Calculated properties

| Formula | Symmetry | System | observed | Method | Remark | Energy of formation [eV/atom] |
|---|---|---|---|---|---|---|
| LiNa₃I₄ | P4̄3m | - | - | GGA-PBE | - | -1.3 |
| Zr₂PbSnO₆ | P4/mmm | - | - | GGA-PBE | - | -2.4 |
| Pt₉Re | P6̄m2 | - | - | GGA-PBEsol | doubtful: it includes the strain energy of another functional's geometry | 0.0 |
| Ni₅NbTa₂Ti₂ | P4/mmm | - | - | SevenNet-0 (machine-learned potential) | - | -0.2 |
| NaScF4 | R-3m | - | - | r²SCAN | - | -3.8 |
| SnFeCa₂O₆ | P4/mmm | - | - | DFT-LDA | doubtful: it includes the strain energy of another functional's geometry | -2.5 |
| TiTaSi₂ | Pmmm | - | - | GGA-PBE | - | -0.4 |
| ZrNiNaO₄ | Imma | - | - | PBE+U | - | -2.4 |
| NiCoRuSi₆ | P3m1 | - | - | PET-OMat-S (machine-learned potential) | - | -0.4 |
| CdGeS₃ | R3m | - | - | PBE+D3(BJ) | - | -0.3 |
| TiCl3 | - | sheet | - | SevenNet-l3i5 (machine-learned potential) | - | -1.6 |
| AlNb₃C₂ | P6₃/mmc | - | - | PET-OMat-S (machine-learned potential) | - | -0.5 |
| Zn₅Hg₂CdTe₈ | Pm | - | - | PET-OMat-S (machine-learned potential) | - | -0.4 |
| Al2NP | P3m1 | - | - | r²SCAN | - | -0.8 |
| Co₂Ru₂NbTa | Imm2 | - | - | AM05 | doubtful: it includes the strain energy of another functional's geometry | -0.1 |
| ZrHfSr₂O₆ | Pmma | - | - | GGA-PBE | doubtful: it includes the strain energy of another functional's geometry | -3.4 |
| YScIn2N4 | Pmm2 | - | - | optB86b-vdW | - | -0.9 |
| Mn2SeTe | P-4m2 | - | - | GGA-PBEsol | not the ground state | 0.0 |
| Co₆Mn | Cmcm | - | - | DFT-LDA | doubtful: it includes the strain energy of another functional's geometry | 0.2 |
| Ba4Ni6WO16 | I-4m2 | - | - | PBE+U | - | -1.8 |
| Mo₂ZrN₃ | Immm | - | - | GGA-PBEsol | - | -0.8 |
| Cd4SSeTe2 | Pm | - | - | rev-vdW-DF2 | - | -0.4 |
| TeSe | C2 | - | - | revPBE+D3(BJ) | - | 0.0 |
| TiWSSe₃ | P3m1 | - | - | r²SCAN | doubtful: it includes the strain energy of another functional's geometry | -0.9 |
| Ni₅Th | P6/mmm | - | formation enthalpy = -208.8 kJ/mol (high-temperature direct synthesis calorimetry) | r²SCAN | doubtful: it includes the strain energy of another functional's geometry | -0.4 |
| B2 RuAl | Pm-3m | - | formation enthalpy = -120 kJ/mol | DFT-LDA | - | -0.6 |
| CuCo₂Ru | Cm | - | - | SevenNet-0 (machine-learned potential) | - | 0.2 |
| NbCoSe₄ | - | two-dimensional (2D) nanosheet | - | SevenNet-0 (machine-learned potential) | - | -0.5 |
| Ni3Cu3Al2 | R-3m | - | - | MACE-MPA-0 (machine-learned potential) | - | -0.3 |
| K₃ClBr₂ | P3m1 | P3m1 order with 31% unlike pairs | - | GGA-PBEsol | - | -1.9 |
| Nb₃HfSi₄ | Pm | - | - | r²SCAN | doubtful: it includes the strain energy of another functional's geometry | -0.6 |
| Ga2TeSe | R3m | - | - | PBE+D3(BJ) | - | -0.4 |